{"compound": "PbGe2I6", "space_group": "No. 166", "system": "Al(i) center", "method": "the study of a defect in DD-RSH-CAM (with r2SCAN+rVV10's lattice and size correction)", "EC − ED (DD-RSH-CAM) [eV]": 0.75, "acceptor charge transition level (CTL) of the defect above EV in DD-RSH-CAM [eV]": 2.05, "DD-RSH-CAM depth of the defect's deepest level from the nearer band edge [eV]": 0.99}
{"compound": "In8Te12S3", "space_group": "No. 15", "method": "r2SCAN+rVV10", "crystal density [g/cm^3]": 5.69, "ΔE vs. competing phases [meV atom⁻¹]": -12, "cohesive energy per atom [eV/atom]": 3.09}
{"compound": "K3S2H", "space_group": "No. 14", "method": "r2SCAN+rVV10", "crystal density [g/cm^3]": 1.89, "ΔE vs. competing phases [meV atom⁻¹]": 39, "cohesive energy per atom [eV/atom]": 2.93}
{"compound": "Mn6N", "space_group": "C2/m", "system": "(131) surface", "method": "r2SCAN meta-GGA", "DFT-r2SCAN adsorption energy of atomic oxygen [eV]": -1.62, "DFT-r2SCAN adsorption energy of atomic carbon [eV]": 0.96, "E_ads(C) − E_ads(O) (r2SCAN) [eV]": 2.59}
{"compound": "RuTi3O8", "space_group": "No. 71", "method": "r2SCAN meta-GGA", "elongation of the Wulff shape": 1.69, "particle flatness (Wulff model)": 1.13, "surface area fraction of the dominant form on the equilibrium crystal shape [%]": 36, "average surface energy γ_avg of the Wulff particle [J m-2]": 0.952, "formation energy at a particle size of 5 nm [eV/atom]": -2.659, "degree of sphericity of the equilibrium crystal habit": 0.85}
{"compound": "Ga5As3Te3", "space_group": "Cm", "system": "(101) surface", "method": "r2SCAN meta-GGA", "specific surface energy [J m-2]": 0.5}
{"compound": "InAu5Sr", "space_group": "No. 119", "method": "r2SCAN+rVV10", "bulk modulus B [GPa]": 107}
{"compound": "AuBe5-type Ni5Zr", "space_group": "No. 216", "system": "double counting: fixed, kelvin: 600", "method": "r2SCAN+DMFT at 600 K with a fixed double counting", "magnetic-ion share of the DMFT DOS at the gap edge where that share is smaller (0 if gapless or if a wide band sets the gap) [%]": 0.00}
{"compound": "In3LaS6", "space_group": "No. 11", "method": "HSE06 hybrid DFT", "calculated VBM–CBM gap [eV]": 2.0}
{"compound": "MnNa2O2", "space_group": "No. 15", "method": "r2SCAN meta-GGA", "enthalpy of formation [eV/atom]": -1.6}
{"compound": "Cu3Y2Si", "space_group": "No. 25", "method": "r2SCAN meta-GGA", "charge-current spin polarization Pj (majority spin positive) [%]": 0.00, "minimum plasma frequency over all directions [eV]": 4.03, "ωp (maximum over directions) [eV]": 5.67, "electron mean free path–resistivity product λρ_0 [10⁻¹⁶ Ω m²]": 12.0, "resistivity–mean free path product along the most favorable axis [10⁻¹⁶ Ω m²]": 8.6, "product of bulk resistivity and mean free path along the least favourable axis [10⁻¹⁶ Ω m²]": 14.9}
{"compound": "Na2Zn2S3", "space_group": "P21/c", "expt.": "Na2Zn2S3 (C2/c): band gap 3.6 eV (powder, diffuse reflectance)", "method": "HSE06 hybrid DFT", "calculated lowest direct bandgap [eV]": 3.24}
{"compound": "Al4GaFe5(001) surface", "space_group": "No. 123", "method": "r2SCAN meta-GGA", "adsorption energy of the undissociated H2O molecule with the r²SCAN meta-GGA [eV]": -0.29}
{"compound": "kotulskite (PdTe)", "space_group": "No. 194", "system": "(10-10) facet", "method": "DFT (PBEsol)", "E_vac − EF [eV]": 4.8}
{"compound": "fcc Ag", "expt.": "shear modulus 30.3 GPa (fcc), Young's modulus 81 GPa (fcc, 293 K)", "method": "r2SCAN+rVV10", "G [GPa]": 32, "E [GPa]": 89}
{"compound": "In3S4(100) surface", "space_group": "No. 217", "method": "RPBE", "DFT (RPBE) adsorption energy for H* [eV]": 0.48}
{"compound": "NeV54", "space_group": "No. 123", "system": "no spin", "method": "r2SCAN meta-GGA", "volume per atom [Å³ per atom]": 13}
{"compound": "CdCu2SiSe4", "space_group": "No. 31", "system": "gap: HSE06, wavelength: 589, thickness: 500", "method": "r2SCAN with independent particles and HSE06's gap", "polarization anisotropy of the absorption onset [eV]": 0.16, "optical absorption coefficient α at 589 nm [per μm]": 3.81, "photovoltaic efficiency limit for an absorber thickness of 500 nm [%]": 26.6, "high-frequency dielectric constant ε∞ in the independent-particle approximation": 7.11}
{"compound": "Na5Mn2C2O14P2", "space_group": "No. 2", "method": "r2SCAN+U", "enthalpy of formation [eV/atom]": -2.2}
{"compound": "InRh6Ti5", "space_group": "No. 10", "method": "r2SCAN+rVV10", "max. atomic moment [μ_B]": 0.43, "saturation magnetization [T]": 0.00, "magnitude of the spin polarisation of the Fermi-level density of states [%]": 0.00, "energy of the lowest non-ferromagnetic order relative to the ferromagnetic state [meV per magnetic atom]": -5}
{"compound": "Mo4N3(011) surface", "space_group": "No. 44", "method": "DFT (PBEsol)", "specific surface energy [J m-2]": 2.5}
{"compound": "Sc3Ga4", "space_group": "Cmcm", "system": "no spin", "method": "r2SCAN meta-GGA", "enthalpy of formation [eV/atom]": -0.6}
{"compound": "InBi3S6", "space_group": "No. 11", "method": "r2SCAN meta-GGA", "volume per atom [Å³ per atom]": 27}
{"compound": "RuO4", "space_group": "No. 218", "system": "V(O) center", "method": "the study of a defect (r2SCAN+rVV10, against HSE06's band edges)", "mid-gap defect formation energy in the most favourable chemical-potential limit [eV]": 1.22}
{"compound": "Hf2La2O7", "space_group": "No. 14", "method": "r2SCAN meta-GGA", "bulk modulus B [GPa]": 88}
{"compound": "benitoite-type TiBaGe3O9(11-22) surface", "method": "r2SCAN meta-GGA", "specific surface energy [J m-2]": 1.4}
{"compound": "YPd3Ga2", "space_group": "P6/mmm", "method": "r2SCAN meta-GGA", "crystal density [g/cm^3]": 8.67, "ΔE vs. competing phases [meV atom⁻¹]": 49, "cohesive energy per atom [eV/atom]": 4.49, "D(EF) [per eV per atom]": 0.53}
{"compound": "In2Zn2O5", "space_group": "No. 160", "method": "an optimally tuned hybrid (PBE-based, with a spin-orbit correction)", "offset of the lowest direct gap above the band gap, calculated with the optimally tuned hybrid [eV]": 0.00}
{"compound": "RuCu3O6", "space_group": "No. 148", "method": "r2SCAN meta-GGA", "G [GPa]": 71, "E [GPa]": 186}
{"compound": "Co2Fe", "space_group": "No. 123", "method": "OFR2", "enthalpy of formation [eV/atom]": -0.1}
{"compound": "RuYSi", "space_group": "No. 62", "method": "r2SCAN meta-GGA", "minimum site-exchange energy of two unlike atoms [eV]": 2.61}
{"compound": "orthorhombic MgSiN2", "space_group": "No. 33", "method": "an optimally tuned hybrid (PBE-based)", "offset of the lowest direct gap above the band gap, calculated with the optimally tuned hybrid [eV]": 0.46, "SR exact-exchange weight from optimal tuning [%]": 28.6, "⟨r²⟩ − ⟨r⟩² of the Wannier function used for tuning [Å²]": 1.31}